Calculated properties

Ca4SnAs4 (space group P21) by r2SCAN+rVV10 → volume 26 Å³/atom
Ba4AgCu3S4F4 (space group P4/nmm) by HSE06 → volume 20 Å³/atom
Zr30NiIn4CBi18 (space group P31m) by r2SCAN → volume 23 Å³/atom
Cu2InSn (space group P4/mmm) by r2SCAN → volume 18 Å³/atom
L12 ScGa3 (space group Pm-3m) by BEEF-vdW → volume 18 Å³/atom; vs experiment: volume = 17.17 Å³/atom (diffraction)
Ca2NiO3Br (space group P4/nmm) by r2SCAN+rVV10 → volume 15 Å³/atom
CsLaTe2 (space group Cmcm) by r2SCAN+rVV10 → volume 42 Å³/atom
Na3BiO4 (space group P2/c) by r2SCAN+rVV10 → volume 13 Å³/atom; vs experiment: volume = 13.08 Å³/atom (diffraction)
Zr2Co3Si (space group R-3m) by r2SCAN → volume 14 Å³/atom
KSrSc6Au8Ge8 (space group P3) by r2SCAN → volume 20 Å³/atom
Zn4AsS2Br (space group I-4) by r2SCAN → volume 22 Å³/atom
pyrochlore dysprosium dititanate by r2SCAN → volume 12 Å³/atom
LuScO3 (space group P-1) by r2SCAN → volume 13 Å³/atom
Pt8Cu3Ag5 (space group R-3m) by r2SCAN+rVV10 → volume 15 Å³/atom
W7OsC8 (space group P-6m2) by r2SCAN → volume 10 Å³/atom
BaLa3W3ReN12 (space group R3) by r2SCAN → volume 13 Å³/atom
Pd2Cu5Hg2 (space group Cmmm) by r2SCAN → volume 15 Å³/atom
La17Cu6CmO36 (space group C2/m) by r2SCAN+U → volume 15 Å³/atom
Cs5Cd4As2Te2I3 (space group P4/mmm) by r2SCAN+rVV10 → volume 37 Å³/atom
AgPd2GaSe4 (space group Pmmn) by r2SCAN → volume 21 Å³/atom
Co2HfGe (space group Fm-3m) by r2SCAN → volume 13 Å³/atom
Ba10Sr6La4Cu5O10N10 (space group Immm) by PBEsol → volume 19 Å³/atom
NaCd2GaTe4 (space group Pmn21) by r2SCAN → volume 35 Å³/atom
PbMn2Ti3O12 (space group P-421m) by r2SCAN+U → volume 11 Å³/atom
KLa4SiTe4 (space group R-3m) by r2SCAN → volume 35 Å³/atom
VTcC (space group Pca21) by r2SCAN → volume 11 Å³/atom
Sc2HfS4 (space group Cmmm) by PBEsol → volume 19 Å³/atom
NaBiSe2 (space group Fd-3m) by r2SCAN+rVV10 → volume 26 Å³/atom
La3Th2Ti2N8 (space group I4/mmm) by r2SCAN → volume 16 Å³/atom
NaMgCd3InO6 (space group C2) by r2SCAN → volume 12 Å³/atom
KY2(CN)(CN2)3 (space group P21/m) by r2SCAN → volume 15 Å³/atom
Li7BaCo10Al12 (space group Amm2) by r2SCAN → volume 15 Å³/atom